Formula  Symmetry  Theory  Mean atomic volume [Å3/atom]  measured
Ba3Lu2In2O9  R3, No. 146  r2SCAN meta-GGA  16  -
Cu2Se  P21/c, No. 14  r²SCAN+rVV10  16  Cu2Se (F-43m): volume = 16.60 Å³/atom (diffraction)
LiMgTi2TaC2O3  P21/m, No. 11  r2SCAN meta-GGA  10  -
In6AsP5  P31m  r²SCAN+rVV10  26  -
ZnP2  Pna21  r²SCANh  20  ZnP2 (P41212): volume = 19.99 Å³/atom (diffraction)
Ra2BaNb2O8  C2/c, No. 15  r2SCAN meta-GGA  18  -
ordered Ta0.5Nb0.5N  P-6m2, No. 187  r2SCAN meta-GGA  11  -
HfW2N4  Pbcm, No. 57  r2SCAN meta-GGA  11  -
Sr3LaGe4O12  Im-3m, No. 229  r2SCAN meta-GGA  11  -
Ba2Ca2Sb2O  I4/mmm, No. 139  r²SCAN+rVV10  30  -
KTlF2  P4/nmm, No. 129  rev-vdW-DF2  21  -
CdO2  Pnnm, No. 58  DFT-LDA  12  -
Ho2Pt  Pnma, No. 62  r2SCAN meta-GGA  24  -
MgGe4Te2  R-3m, No. 166  HSE06+D3  25  -
Mg2HfN2  P63mc, No. 186  r²SCAN+rVV10  13  -
GaSbSe  P-3m1, No. 164  r²SCAN+rVV10  28  -
ZnTiMoO6  P-421m  r²SCANh  11  -
Ta(AsO3)(TeO3)  P21  r²SCAN+rVV10  14  -
KZr2SbSe6  P-31m, No. 162  r2SCAN meta-GGA  32  -
Cs2RbAg2GaS4  P21/c, No. 14  r²SCAN+rVV10  32  -
Pb2CdMn2Se3Br4  C2/m, No. 12  r²SCAN+U+rVV10  26  -
Rh2IrTe3  P63/mmc, No. 194  r²SCAN+rVV10  20  -
ReI3  R-3m  r2SCAN meta-GGA  40  ReI3 (P21/m): volume = 35.92 Å³/atom (diffraction)
TlBiZr2Se6  R-3, No. 148  r2SCAN meta-GGA  33  -
Ti2O3  P21/c, No. 14  r²SCAN+U  11  Ti2O3 (R-3c): volume = 10.44 Å³/atom (diffraction)
SrV10O15  Cmce, No. 64  r²SCAN+U  11  volume = 10.29 Å³/atom (diffraction)
Cs3Pt3In5  P-6m2, No. 187  r2SCAN meta-GGA  45  -
La2NiHfO6  P21/c, No. 14  r²SCAN+U  13  -
Sr2FeCrAsO3  P4/nmm  r2SCAN meta-GGA  15  -
ZrCdTl2  P4/mmm, No. 123  r2SCAN meta-GGA  23  -
Cs2Sb2(O2)F10  P2/m, No. 10  r²SCAN+rVV10  18  -
WC-type NbN  -  r2SCAN meta-GGA  11  volume = 10.44 Å³/atom (diffraction)